DFT results

Calculations on rocksalt GaN with DFT-PBE yield a calculated minimum direct energy gap of 2.796 eV. In experiments on GaN (wurtzite, P63mc), the band gap is 3.4 eV (at Γ).
With DFT-PBEsol, we obtain for MoCrB8 (C2/m) (at 9 GPa) a density of states within about 0.2 eV of the Fermi energy of 0.095 states/eV per atom.
Calculations on Sc2MnSe4 (Fd-3m) with DFT-r2SCAN yield a net spin moment of 0.7 μ_B/atom. In the lab, it shows a saturation moment per atom of 0.6786 μB (single crystal, in a saturating field, 0.5 K, pulsed-field magnetization to 23 T).
Calculations on NiAs-type PtSn (#194) with DFT-PBE yield a volume per atom of 21 A^3/atom. As measured, PtSn (P63/mmc) has a volume of 19.81 Å³/atom (diffraction).
Calculations on HfN8Ti7 (#10) (-1.5% biaxial strain in the (100) plane, other dimensions held) with DFT (LDA) yield a density of states within about 0.4 eV of the Fermi energy of 0.366 states/eV per atom, a strain energy Es of 10.59 meV per atom and a direction-averaged in-plane stress σip (positive for tension) of -12.39 GPa.
With PBE+U+D3(BJ), we obtain for beta-Cu2O7P2 (#12) (+1% biaxial strain in the (100) plane, other dimensions held) (remark: not the ground state) a net spin moment of 0.2 μ_B/atom.
With LAK, we obtain for O2SnZn (#107) a mh* (harmonic average over directions) of 0.548 m_e.
Calculations on HfO6Pb2Zr (#123) with GLLB-SC yield a calculated band gap of 4.7 eV.
Calculations on Ta3Si3CGe5 (P3m1) with optB88-vdW yield a density of states within about 0.4 eV of the Fermi energy of 0.656 states/eV per atom.
Calculations on fluorite-type H2Lu (#225) with DFT-PBEsol (remark: without LO-TO splitting) yield a highest phonon wavenumber at q = 0 (without LO–TO splitting) of 1206 cm⁻¹. Experimentally, it has a highest zone-centre phonon of 1200 cm⁻¹ (powder, Raman spectroscopy).
Calculations on CdMg2O4Zn (#6) with DFT-PBE (remark: doubtful) yield an ε∞ (isotropic average) of 4.106 and an isotropically averaged refractive index n(λ → ∞) of 2.026.
Calculations on Cd3MgO6Sn2 (#99) with rVV10 yield a volumetric mass density of 5.712 g cm⁻³, an average nearest-neighbor distance ⟨dNN⟩ of 2.221 Å, a lattice parameter along the a axis of 4.138 Å, a c-axis length of 11.80 Å and an average of the 4 shortest interatomic distances from the Mg site of 2.086 Å.
Calculations on Cd2MgTe3 (#156) (-1.2% uniaxial strain along [11-20]) with DFT-PBEsol yield a volume per atom of 34 A^3/atom.
With DFT-PBEsol, we obtain for HMnO2 (#87) a calculated band gap of 0.0 eV.
With LAK, we obtain for ZnGeO2 (P4mm) a me* of 0.61 m_e.
Calculations on Ag2AlLi (#123) (+1% biaxial strain in the (001) plane) with DFT-PBE (remark: without LO-TO splitting) yield a highest phonon wavenumber at q = 0 (without LO–TO splitting) of 351 cm⁻¹.
With DFT-r2SCAN, we obtain for Ni2O15Sr5V3 (#164) a largest single-site spin moment (m_max) of 1.350 μB.
Calculations on HfNbNi2 (#123) (at 9 GPa) with DFT-r2SCAN yield a DOS at EF of 0.981 states/eV per atom.
With DFT-PBEsol, we obtain for CoRh (#156) (-2.4% biaxial strain in the (0001) plane) a lattice parameter along the a axis of 2.541 Å, a c-axis length of 8.398 Å, a volumetric mass density of 11.45 g cm⁻³, an average nearest-neighbor distance ⟨dNN⟩ of 2.475 Å, a shortest Co nearest-neighbour distance of 2.410 Å and a largest Co–ligand distance in the first coordination shell of 2.576 Å.
With SevenNet-0 (machine-learned potential), we obtain for Al2As3Ga (#156) a volume per atom of 24 A^3/atom.
With PBE0@PBE, we obtain for orthorhombic LaO4Ta (-3.6% biaxial strain in the (001) plane) a calculated band gap of 6.3 eV.
Calculations on Fe2Pt3 (R-3m) (spins alternating (11-20) planes) with r2SCAN+rVV10 yield a density of states within about 0.4 eV of the Fermi energy of 0.887 states/eV per atom and a largest single-site spin moment (m_max) of 2.823 μB.
With HSE06@PBE, we obtain for BiLiO6Sn2 (#146) a calculated minimum direct energy gap of 4.221 eV.
With DFT-HSE06, we obtain for BiInGa2O6 (P-3m1) a calculated minimum direct energy gap of 3.070 eV.